- Ga4C (P-43m), at 4 GPa: RPBE calculated bandgap 0.00 eV
- AgAlNCl (R3m): vdW-DF-cx calculated bandgap 0.00 eV
- Ag2FCl (P4/mmm), on the lattice of Na2FCl: PBEsol calculated bandgap 0.00 eV
- NiPS3 (C2/m), (001)-plane biaxial strain: +1%: SCAN calculated bandgap 1.61 eV [experiment: unstrained NiPS3 (C2/m): band gap = 1.6 eV]
- ZrGe3Si2N8 (Pm): HSE06@PBE calculated bandgap 3.48 eV
- KMgAs (P4/nmm): PBEsol+D3(BJ) calculated bandgap 1.50 eV
- double perovskite LiLa2TaO6: HSE06@PBE calculated bandgap 6.04 eV
- edgarbaileyite (Hg6Si2O7), (010)-plane biaxial strain: -1%: PBEsol calculated bandgap 1.46 eV
- Ge2COS (Cc): PBE0@PBE calculated bandgap 3.21 eV
- NaBiS2 (I41/amd): PBE calculated bandgap 0.84 eV [experiment: NaBiS2 (alloy, Fm-3m): band gap = 1.4 eV (nanostructure, optical absorption)]
- TaMo3As4 (Cmc21), +6.75% shear, axes [001] and [010]: PBE calculated bandgap 0.00 eV
- Li2CaSiO4 (I-42m), 10 GPa: GW (G₀W₀@PBE) calculated bandgap 8.59 eV
- SiGe (Imm2): revPBE calculated bandgap 0.40 eV [experiment: Si0.5Ge0.5 (alloy, amorphous): optical gap = 1.45 eV (film, hydrogenated a-Si,Ge:H, about 50 at.% Ge, glow discharge, Tauc plot)]
- K3TaO8 (I-42m), (001)-plane biaxial strain: -1.5%: HSE06@PBE calculated bandgap 5.61 eV
- PbTe (P63/mmc), (0001)-plane biaxial strain: -4.5%: r2SCAN calculated bandgap 0.00 eV [experiment: unstrained PbTe (Fm-3m): band gap = 0.29 eV (bulk)]
- CsHgBr3 (Pm-3m), -3% uniaxial strain parallel to [111]: r2SCAN calculated bandgap 0.00 eV [experiment: unstrained CsHgBr3 (trigonal noncentrosymmetric, P32): band gap = 3.0 eV (powder, UV-vis diffuse reflectance)]
- Mg3Zn2CdO6 (Pm), -1.6% uniaxial strain parallel to [010]: HSE06@PBE calculated bandgap 2.76 eV
- TiSiO4 (Cmmm): PBE calculated bandgap 1.06 eV
- Hf2ZrTiS8 (P2/m), +3% uniaxial strain along [010]: LDA calculated bandgap 0.26 eV
- CsPbI3 (Pm-3m): HSE06@PBE calculated bandgap 1.57 eV
- Ag9InSbBi (P3m1): PBEsol calculated bandgap 0.00 eV
- Hf3GeO8 (P-43m): PBE calculated bandgap 4.32 eV
- NbMoN (P3m1): PW91 calculated bandgap 0.00 eV
- MoSSe, sheet: HSE06 calculated bandgap 2.25 eV